Q: What does r2SCAN give for Y3NiAu (C2/m, no. 12)?
A: The volume magnetization μ_0M is 0.033 T and the Fermi-level spin polarization is 10 %.

Q: What does r2SCAN give for Co2NiPd6 (C2/m, no. 12)?
A: The volume magnetization μ_0M is 0.66 T and the Fermi-level spin polarization is -67 %.

Task: estimate the r2SCAN result for TiFeCo2 (P4/mmm).
Answer: volume magnetization μ_0M 1.31 T and Fermi-level spin polarization 32 %

Task: estimate the r2SCAN result for PbBiOsO6 (P-31c, no. 163).
Answer: volume magnetization μ_0M 0.086 T and Fermi-level spin polarization 100 %

Q: What does r2SCAN give for La10US16 (P-4, no. 81)?
A: The volume magnetization μ_0M is 0.057 T and the Fermi-level spin polarization is 21 %.

Q: What does r2SCAN give for ScVFe4 (F-43m, no. 216)?
A: The volume magnetization μ_0M is 0.87 T and the Fermi-level spin polarization is -41 %.

Task: estimate the r2SCAN result for Li3TiF8 (Cmcm, no. 63).
Answer: volume magnetization μ_0M 0.086 T

Task: estimate the r2SCAN result for VRhAl5 (P4/mmm, no. 123).
Answer: volume magnetization μ_0M 0.21 T and Fermi-level spin polarization 21 %

Task: estimate the r2SCAN result for Ca4Pu3TiN8 (R-3m, no. 166).
Answer: volume magnetization μ_0M 0.62 T and Fermi-level spin polarization 100 %

Task: estimate the r2SCAN result for Y3Pt (Cmcm, no. 63).
Answer: volume magnetization μ_0M 0.14 T and Fermi-level spin polarization 26 %

Task: estimate the r2SCAN+U result for YMn7O12 (Im-3, no. 204).
Answer: volume magnetization μ_0M 1.59 T and Fermi-level spin polarization 100 %

Q: What does r2SCAN give for Ti2MnGe2 (P4/mbm)?
A: The volume magnetization μ_0M is 0.33 T and the Fermi-level spin polarization is 4 %.

Q: What does r2SCAN give for Fe6CoSi (P4/mmm, no. 123)?
A: The volume magnetization μ_0M is 2.17 T and the Fermi-level spin polarization is -35 %.

Task: estimate the r2SCAN result for Sc2Rh4GaSn (R-3m, no. 166).
Answer: volume magnetization μ_0M 0.043 T and Fermi-level spin polarization 40 %

Q: What does r2SCAN+U give for KLi6UO6 (R-3m, no. 166)?
A: The volume magnetization μ_0M is 0.076 T.

Task: estimate the r2SCAN+rVV10 result for RbEuBi (P4/nmm, no. 129).
Answer: volume magnetization μ_0M 0.61 T

Q: What does r2SCAN+U give for Ba2FeReO6 (I4/mmm, no. 139)?
A: The volume magnetization μ_0M is 0.26 T and the Fermi-level spin polarization is -100 %.
In experiments on it, the saturation moment per atom is 0.3 μB (high-field magnetization).

Task: estimate the r2SCAN result for CsEuO2 (P63/mmc, no. 194).
Answer: volume magnetization μ_0M 0.90 T

Task: estimate the r2SCAN result for Fe3Pd4Au (Pmma, no. 51).
Answer: volume magnetization μ_0M 1.11 T and Fermi-level spin polarization -53 %

Task: estimate the r2SCAN result for Ni3RhS6 (R3).
Answer: volume magnetization μ_0M 0.23 T and Fermi-level spin polarization 72 %

Task: estimate the r2SCAN result for Sc5CoIr4 (P4/mmm, no. 123).
Answer: volume magnetization μ_0M 0.032 T and Fermi-level spin polarization 33 %

Q: What does r2SCAN+U give for Rb2V3MoF12 (R-3m)?
A: The volume magnetization μ_0M is 0.44 T and the Fermi-level spin polarization is 100 %.

Q: What does r2SCAN+rVV10 give for RbAm2Cl6 (P-31m, no. 162)?
A: The volume magnetization μ_0M is 0.49 T and the Fermi-level spin polarization is 100 %.

Q: What does r2SCAN give for Sc6Ga2Al (P-62m, no. 189)?
A: The volume magnetization μ_0M is 0.20 T and the Fermi-level spin polarization is 26 %.